Simulation summary

- monoclinic MgTa2O6 (#12): HSE06 calculated direct gap Eg,dir 6.188 eV [experimental value: MgTa2O6 (P42/mnm): band gap 4.28 eV (absorption edge in optical transmission)]
- monoclinic AgBiO2 (#11): RS-DDH calculated direct gap Eg,dir 3.201 eV
- α-quartz SiO2 (#154): HSE06 calculated direct gap Eg,dir 8.082 eV [experimental value: SiO2 (P42/mnm): optical gap 8.75 eV (single crystal, 290 K, optical absorption threshold)]
- rhombohedral AlTe (#160): DD-r2SCANH calculated direct gap Eg,dir 2.791 eV
- rhombohedral ordered MgS0.5Se0.5 (#166), (0001) plane strained biaxially by -2%: HSE06 calculated direct gap Eg,dir 3.730 eV
- trigonal Ca2Al2Se5 (#164): evGW@r2SCAN calculated direct gap Eg,dir 2.751 eV
- monoclinic CaCO3 (#12): vdW-DF-cx calculated direct gap Eg,dir 4.550 eV
- orthorhombic ordered In0.4Ga0.6N (#44): HSE06 calculated direct gap Eg,dir 1.584 eV [experimental value: In0.4Ga0.6N (alloy, P63mc): band gap 2.05 eV (film, optical transmission)]